DFT results

compound & symmetry & observed & theory & result \\
\hline
SrCu2 & P6/mmm & - & r²SCAN & crystal density 5.40 g/cm³; signed distance to the hull of all other phases (positive above) 35 meV/atom; cohesive energy 3.23 eV atom⁻¹; N(E$_{F}$) 0.37 per eV per atom \\
RuPt$_{3}$ & No. 221 & - & r²SCAN & formation energy from the elements 0.03 eV atom⁻¹ \\
Co$_{5}$O$_{8}$ & No. 36 & - & r2SCAN+U & bulk modulus K 198 GPa \\
PbSe & I41/a & - & r2SCAN+rVV10 & total magnetic moment per atom 0.00 Bohr magnetons per atom \\
AgCu$_{2}$VSe$_{4}$ & No. 111 & - & r2SCAN+rVV10 & formation energy from the elements -0.48 eV atom⁻¹ \\
TlSb & No. 14 & - & r2SCAN+rVV10 & total magnetic moment per atom 0.00 Bohr magnetons per atom \\
CsSn2O3F3 & F-43m & - & r²SCAN & formation energy from the elements -2.31 eV atom⁻¹ \\
PdF2 & Pa-3 & PdF2 (P42/mnm): volume = 13.64 Å³/atom (diffraction) & HSE06 & cell volume per atom 12.8 A^3/atom \\
ScCoSi & No. 189 & - & r²SCAN & formation energy from the elements -0.70 eV atom⁻¹ \\
O3-NaCrO2 & R-3m & - & r²SCAN & crystal density 4.39 g/cm³; signed distance to the hull of all other phases (positive above) -150 meV/atom; cohesive energy 4.85 eV atom⁻¹ \\
LiNiFeF$_{5}$ & No. 15 & - & r2SCAN+U & total magnetic moment per atom 0.00 Bohr magnetons per atom \\
La$_{2}$V$_{3}$O$_{9}$ & No. 123 & - & r²SCAN & total magnetic moment per atom 0.05 Bohr magnetons per atom \\